Calculated properties

Formula & Space group & System & Method & Remark & Result & experiment \\
\hline
Li6Br2ICl3 & P1 & - & PBEsol & - & mean electronic relative permittivity 2.817; long-wavelength refractive index (mean over directions) 1.679 & - \\
triclinic Al$_{2}$Ga$_{3}$InP$_{2}$As$_{4}$ & P1 & - & r2SCAN & - & mean electronic relative permittivity 9.773; long-wavelength refractive index (mean over directions) 3.126 & - \\
monoclinic HgBeS$_{2}$ & Cm & biaxially strained by +0.75% in the (001) plane & PBEsol & doubtful & mean electronic relative permittivity 7.553; long-wavelength refractive index (mean over directions) 2.748 & - \\
orthorhombic GeSiO$_{4}$ & Cmmm & - & PBEsol & - & mean electronic relative permittivity 3.928; long-wavelength refractive index (mean over directions) 1.982 & - \\
orthorhombic CdZnSSe & Pmc2$_{1}$ & - & r2SCAN & - & mean electronic relative permittivity 5.879; long-wavelength refractive index (mean over directions) 2.425 & - \\
monoclinic AgY$_{2}$NaSe$_{4}$ & P2/m & under 3 GPa & PBEsol & - & mean electronic relative permittivity 8.145; long-wavelength refractive index (mean over directions) 2.854 & - \\
triclinic In$_{2}$YKI$_{2}$Cl$_{4}$ & P1 & - & PBEsol & - & mean electronic relative permittivity 3.896; long-wavelength refractive index (mean over directions) 1.974 & - \\
ZnCd4S2Se3 & R3m & - & r2SCAN & doubtful & mean electronic relative permittivity 6.185; long-wavelength refractive index (mean over directions) 2.487 & - \\
La2SeSO6Cl2 & Pm & - & PBEsol & - & mean electronic relative permittivity 3.045; long-wavelength refractive index (mean over directions) 1.745 & - \\
CaCu2SiSe4 & I-42m & on the lattice of CaCu2SiS4 & HLE16 & - & mean electronic relative permittivity 5.939; long-wavelength refractive index (mean over directions) 2.437 & - \\
Lu2S2Se & Immm & - & r2SCAN & - & mean electronic relative permittivity 5.942; long-wavelength refractive index (mean over directions) 2.438 & - \\
2H-cuprous aluminate & P6$_{3}$/mmc & - & LDA & - & mean electronic relative permittivity 5.708; long-wavelength refractive index (mean over directions) 2.389; birefringence (extraordinary less ordinary index) -0.352 & CuAlO2 (R-3m): electronic permittivity 5.1 (single crystal, in the basal plane, fit to refractive-index dispersion from interference fringes) \\
monoclinic Cd$_{3}$ZnS$_{2}$Te$_{2}$ & Cm & - & r2SCAN & doubtful & mean electronic relative permittivity 6.783; long-wavelength refractive index (mean over directions) 2.604 & - \\
hexagonal cadmium telluride & - & - & PBEsol & doubtful & mean electronic relative permittivity 8.918; long-wavelength refractive index (mean over directions) 2.986 & CdTe (F-43m): electronic permittivity 7.1; CdTe (zincblende, F-43m): refractive index 2.8 (300 K) \\
rhombohedral K$_{2}$H$_{6}$GeO$_{6}$ & R$\bar{3}$ & - & AM05 & - & mean electronic relative permittivity 2.767; long-wavelength refractive index (mean over directions) 1.663; birefringence (extraordinary less ordinary index) 0.026 & - \\
Mg3SSeTe & Cm & - & r2SCAN & - & mean electronic relative permittivity 4.419; long-wavelength refractive index (mean over directions) 2.102 & - \\